Calculations on intermetallic Fe2PdMn in #156 with DFT (PBEsol) (remark: not the ground state; doubtful) yield a V/N of 12 A^3/atom.

With MACE-MPA-0 (machine-learned potential), we obtain for ordered RuSn0.5Si0.5 in #4 a V/N of 15 A^3/atom.

Calculations on Zn5S3Te2 in R3m (-3% uniaxial strain along [11-20]) with Stillinger-Weber (force field) yield a V/N of 23 A^3/atom.

In experiments on unstrained SiC (R3m), the volume is 10.34 Å³/atom (diffraction). Calculations on 4H-silicon carbide (uniaxial [0001] strain of +3%) with PET-OMAD-S (machine-learned potential) yield a V/N of 11 A^3/atom.

Calculations on ordered GaSe0.25S0.75 in #6 with PET-OMat-S (machine-learned potential) yield a V/N of 25 A^3/atom.

Measurements on Se (P3221) find a volume of 26.10 Å³/atom (diffraction). Calculations on trigonal Se in P3221 with r2SCAN meta-GGA (remark: doubtful: it relaxed to a cell whose proportions differ from the given one's by over 8%) yield a V/N of 29 A^3/atom.

Calculations on intermetallic Ir2GaBi in #187 with DFT (PBE) yield a V/N of 19 A^3/atom.

Calculations on In3GaTe2Se2 in #156 (uniaxial [1-100] strain of +0.5%) with PBE+D3(BJ) yield a V/N of 31 A^3/atom.

Calculations on ordered PbS0.5Se0.5 in #156 with DFT (PBEsol) yield a V/N of 33 A^3/atom.

With Stillinger-Weber (force field), we obtain for ZnHgSeTe in Pmm2 (+4.5% biaxial strain in the (001) plane) a V/N of 29 A^3/atom.

In experiments on GaP (F-43m), the volume is 20.24 Å³/atom (diffraction). Calculations on GaP in R-3m with GFN1-xTB (tight binding) yield a V/N of 24 A^3/atom.

With PET-OMat-S (machine-learned potential), we obtain for CoPdGeSi in #99 a V/N of 14 A^3/atom.

Measurements on CoFe (Pm-3m) find a volume of 11.66 Å³/atom (diffraction). Calculations on intermetallic CoFe in #187 with r2SCAN meta-GGA yield a V/N of 10 A^3/atom.

Calculations on intermetallic ZrCu in #129 with EAM (force field) yield a V/N of 17 A^3/atom.

In the lab, unstrained VRh2Sn (I4/mmm) shows a volume of 15.04 Å³/atom (diffraction). Calculations on intermetallic VRh2Sn in #139 (+0.5% biaxial strain parallel to (001)) with r2SCAN meta-GGA yield a V/N of 15 A^3/atom.

Calculations on SrCrOF4 in #43 with PBE+U yield a V/N of 14 A^3/atom.